Task: estimate the SCAN result for a two-dimensional structure of SnZrS$_4$.
Answer: calculated E$_g$^dir 1.296 eV

Task: estimate the SCAN result for CoZnO$_2$ (Cm).
Answer: magnetization M 0.00 μ_B/atom

Q: What does PW91 give for icosahedral boron arsenide (B$_6$As) (remark: doubtful: it includes the strain energy of another functional's geometry)?
A: The formation energy is -0.17 eV/atom.

Task: estimate the PBE+U result for Li$_2$Mn$_3$SbO$_8$ (P31c).
Answer: calculated band gap on the k-point mesh, which may exceed the true gap (0 if below 0.1 eV) 1.13 eV

Task: estimate the GGA-PBEsol result for HfNb$_3$WC$_5$ (R3m) (+0.5% biaxial strain in the (0001) plane).
Answer: density of states N(E) averaged over approximately E$_F$ ± 0.2 eV 0.306 states/eV per atom, strain energy 1.033 meV per atom and mean in-plane normal stress in the tension-positive convention 3.017 GPa

Task: estimate the LAK result for zinc-blende SiGe (F-43m).
Answer: calculated band gap 1.15 eV
In the lab, Si0.5Ge0.5 (alloy, amorphous) shows an optical gap of 1.43 eV (film, hydrogenated a-Si,Ge:H, about 50 at.% Ge, magnetron sputtered, Tauc plot).

Q: What does r²SCAN give for Hf4Ti2CN5 (P-3m1)?
A: The formation energy is -1.71 eV/atom.

Task: estimate the GGA-PBEsol result for LiMo2O4 (Fd-3m).
Answer: unit-cell parameter a 8.285 Å, ρ$_{calc}$ 6.141 g/cm³ and average nearest-neighbor distance ⟨d$_{NN}$⟩ 1.876 Å

Q: What does GGA-PBE give for 2H-SiC (P63mc) (+0.8% biaxial strain in the (10-10) plane)?
A: The reciprocal of the direction-averaged inverse hole effective mass is 0.668 mₑ.
In the lab, unstrained SiC (4H, P63mc) shows a hole mass of 1 m_e (300 K).

Task: estimate the r²SCAN+rVV10 result for Si5C4Ge (R3m) (remark: doubtful: it includes the strain energy of another functional's geometry).
Answer: formation energy 0.48 eV/atom

Task: estimate the GGA-PBEsol result for Ba$_2$LiOsO$_6$ (Fm$\bar{3}$m) (+0.75% biaxial strain in the (111) plane) (remark: doubtful: the smearing may have much effect on the result).
Answer: magnetization M 0.00 μ_B/atom

Q: What does GGA-PBEsol give for Zn$_3$S$_2$Se (P3m1) (+3.6% biaxial strain in the (0001) plane) (remark: without LO-TO splitting)?
A: The highest-frequency Γ mode without LO–TO splitting is 324 cm⁻¹.

Task: estimate the GGA-PBE result for ZrGeSi$_4$N$_8$ (Pm).
Answer: CBM effective mass 0.69 mₑ

Task: estimate the BLYP+D3 result for CdZnSeTe (Pmm2) (-2.4% biaxial strain in the (100) plane, other dimensions held).
Answer: lowest optical phonon frequency at Γ (imaginary shown as negative) 32.70 cm⁻¹

Q: What does SevenNet-0 (machine-learned potential) give for PtPb$_4$ (P4/nbm)?
A: The average volume per atom is 28.7 A^3/atom.
When PtPb4 (P4/nbm) is measured, the volume is 26.55 Å³/atom (diffraction).

Task: estimate the GGA-PBE result for Ag2ClBr (P4/mmm).
Answer: formation energy -0.25 eV/atom

Task: estimate the MACE-MPA-0 (machine-learned potential) result for CaZn$_2$ (P6/mmm) (+2% biaxial strain in the (0001) plane).
Answer: strain energy 4.722 meV per atom and mean in-plane normal stress in the tension-positive convention 1.706 GPa

Q: What does PET-MAD-S 1.6+D3(BJ) (machine-learned potential) give for rock salt barium oxide (Fm$\bar{3}$m) (at 4 GPa)?
A: The average volume per atom is 20.0 A^3/atom.

Task: estimate the PET-OMat-S (machine-learned potential) result for Li$_2$BaSrH$_6$ (P4/mmm).
Answer: formation energy -0.52 eV/atom

Task: estimate the r²SCAN result for a two-dimensional structure of GeSb$_2$S$_2$Te$_2$ (+0.8% biaxial strain in its plane) (remark: doubtful).
Answer: conduction band minimum below the vacuum level 5.57 eV

Q: What does PBE0@PBE give for Li$_4$YTaO$_6$ (C2) (+1.6% uniaxial strain along [100])?
A: The calculated E$_g$^dir is 6.595 eV.

Q: What does r²SCAN give for TiCo (Pm$\bar{3}$m) (-1.5% biaxial strain in the (001) plane) (remark: without LO-TO splitting)?
A: The highest-frequency Γ mode without LO–TO splitting is 253 cm⁻¹.

Task: estimate the GGA-PBE result for Heusler CrFe$_2$Si.
Answer: density of states N(E) averaged over approximately E$_F$ ± 0.2 eV 1.314 states/eV per atom, Fermi-surface average of v$_F$ 1.011 10⁵ m/s, degree of spin polarisation around E$_F$ 99.85 % and maximum site-projected spin moment 1.471 μ_B

Task: estimate the HSE result for olivine-type beryllium aluminate.
Answer: calculated E$_g$^dir 7.956 eV
As measured, it has a band gap of 9.0 eV (chrysoberyl, single crystal).